DFT results

- La₃PdAl₃Si₂ (space group P-62m): DFT-PBEsol volume 21.5 Å³ per atom
- PbSi₅ (space group C2/m), ε_biax = +2.4% in the (001) plane: hybrid DFT (HSE06) calculated band gap 0.68 eV
- Cu₂Ag₃ (space group Immm), constrained to the Au₂Ag₃ lattice: DFT-PBEsol (remark: without LO-TO splitting) top optical phonon 137 cm⁻¹
- CdHg2In3Sb3Se3 (space group Cm): hybrid DFT (HSE06) (remark: doubtful: the gap is so narrow that the bands may be inverted) mean electron mass 0.04 electron masses
- MgZn3STe3 (space group R3m): PET-MAD-S 1.6 (machine-learned potential) volume 27.1 Å³ per atom
- K4Au4Se3S (space group Pm): r2SCAN+SOC energy of mixing from KAuS and KAuSe in the Pnma structure 1.509 meV/atom
- Sc₇AlN₈ (space group I4/mmm): SevenNet-l3i5+D3(BJ) (machine-learned potential) bulk modulus 215 GPa
- SrYSi₄ (space group I-4m2): DFT (r2SCAN) density of states within about 0.2 eV of the Fermi level 0.302 states/eV per atom
- black P (space group Cmce), -1.5% uniaxial strain along [100]: HSE06+D3(BJ) (remark: without LO-TO splitting) top optical phonon 504 cm⁻¹ [experiment: unstrained P (orthorhombic A17 black phosphorus, Cmce): highest zone-centre phonon 467 cm⁻¹ (Raman)]
- SrPtP (space group P6₃/mmc): DFT (r2SCAN) (remark: doubtful) resistivity at 300 K 38.3 μΩ cm
- InGa₄Al₂As₇ (space group R3m): DFT (r2SCAN) mean electron mass 0.06 electron masses
- NaCdCl₃ (space group Pm-3m): WC volume 26.9 Å³ per atom